Q: What does r2SCAN give for RhRuMnSb [#216]?
A: The shear elastic modulus is 55 GPa and the tensile modulus is 150 GPa.

Q: What does r2SCAN+rVV10 give for Sc₂Te₃ [#166]?
A: The cell volume per atom is 30.0 Å3/atom.
Measurements on Sc2Te3 (Fddd) find a volume of 29.41 Å³/atom (298 K, diffraction).

Q: What does r2SCAN give for MnKO₄ [#15] (spin polarisation off)?
A: The calculated band-gap energy is 2.25 eV.

Q: What does r2SCAN give for Fe₂Se₃ [#12]?
A: The ΔE_f is -0.32 eV/atom.

Task: estimate the r2SCAN linear response, mean field result for ZnFeRbAs₂ [#119].
Answer: linear-response MFA antiferromagnetic transition temperature T_N 1256 K

Task: estimate the r2SCAN+rVV10 with independent particles and HSE06's gap result for SrPb₂PF₁₁ [#1] (gap: HSE06, wavelength: 589, thickness: 500).
Answer: ε_∞ (IPA) 2.59

Q: What does r2SCAN give for U3Cu4Ge4 [Immm]?
A: The density is 10.51 g/cm³, the energy above the lowest-energy combination of other phases is -31 meV/atom, the energy of cohesion is 4.68 eV/atom and the DOS at E_F is 0.45 per eV per atom.

Task: estimate the r2SCAN+rVV10 result for TaCsSe₆ [#5].
Answer: ΔE_f -0.68 eV/atom

Q: What does r2SCAN+rVV10 give for Pb3O2(SO4) [Cmcm]?
A: The net spin moment is 0.00 μB per atom.

Task: estimate the r2SCAN result for AgRbF₃ [#221].
Answer: cell volume per atom 16.5 Å3/atom
As measured, AgRbF3 (I4/mcm) has a volume of 16.94 Å³/atom (diffraction).

Task: estimate the PBE result for InMg₄Ca₄Ba [#83].
Answer: cell volume per atom 32.5 Å3/atom

Q: What does r2SCAN+U give for VHgAgO₄ [#43]?
A: The net spin moment is 0.00 μB per atom.

Q: What does HISS give for Cs3Au3As2 [R-3m]?
A: The band gap calculated with HISS is 2.04 eV and the calculated HISS minimum direct gap minus fundamental gap is 0.02 eV.

Q: What does r2SCAN+rVV10 give for Hg₂TlNaF₆ [#26]?
A: The net spin moment is 0.00 μB per atom.

Task: estimate the r2SCAN result for CdNaCsTe₂ [#119].
Answer: cell volume per atom 36.9 Å3/atom

Task: estimate the r2SCAN result for GaTaTiC [#160].
Answer: cell volume per atom 13.9 Å3/atom

Task: estimate the r2SCAN+U result for NaCoFeO3 [Cc].
Answer: ΔE_f -1.59 eV/atom

Q: What does r2SCAN give for Ag₃La₃As₄ [#12]?
A: The ΔE_f is -1.07 eV/atom.

Task: estimate the r2SCAN+rVV10 result for Cd₃Mg₂S₅ [#160].
Answer: density 3.78 g/cm³, energy above the lowest-energy combination of other phases 24 meV/atom and energy of cohesion 3.42 eV/atom

Task: estimate the r2SCAN result for AlNbZr [#62].
Answer: ΔE_f -0.30 eV/atom

Task: estimate the r2SCAN+rVV10 result for NbCsBr₃ [#187].
Answer: largest atom-resolved magnetic moment 1.58 μ_B, magnetization 0.00 T and magnetic energy difference ΔE = E_other − E_FM (lowest-energy other order) -186 meV per magnetic atom

Task: estimate the r2SCAN result for Li2MgTl [F-43m].
Answer: density 5.14 g/cm³, energy of cohesion 1.99 eV/atom and DOS at E_F 0.27 per eV per atom

Q: What does HSE06 give for TaKS₃ [#62]?
A: The calculated band-gap energy is 1.50 eV.

Q: What does r2SCAN give for Au₂SrF₈ [#97]?
A: The bulk modulus K is 32 GPa.

Task: estimate the r2SCAN result for TaHg₂KF₆ [#225].
Answer: density 5.82 g/cm³, energy above the lowest-energy combination of other phases 81 meV/atom and energy of cohesion 4.23 eV/atom

Task: estimate the r2SCAN result for CuFeVO5 [P-1].
Answer: cell volume per atom 12.2 Å3/atom

Q: What does optB86b-vdW give for MgRb₂SbI [#129] (spin polarisation off)?
A: The ΔE_f is -0.97 eV/atom.

Task: estimate the r2SCAN+rVV10 result for Ga₄B₉N₉S₄ [#156].
Answer: density 3.01 g/cm³

Task: estimate the r2SCAN+U result for Co₂Sr₃O₇ [#2].
Answer: cell volume per atom 17.4 Å3/atom

Task: estimate the r2SCAN result for BeGdGe [#187].
Answer: ΔE_f -0.71 eV/atom

Task: estimate the r2SCAN+U result for WFeLiO₄Cl [#11].
Answer: largest atom-resolved magnetic moment 3.40 μ_B, magnetization 0.00 T and magnetic energy difference ΔE = E_other − E_FM (lowest-energy other order) -21 meV per magnetic atom

Task: estimate the r2SCAN+U result for Ni3Pt5O12 [Immm].
Answer: largest atom-resolved magnetic moment 1.73 μ_B, magnetization 0.00 T and magnetic energy difference ΔE = E_other − E_FM (lowest-energy other order) -5 meV per magnetic atom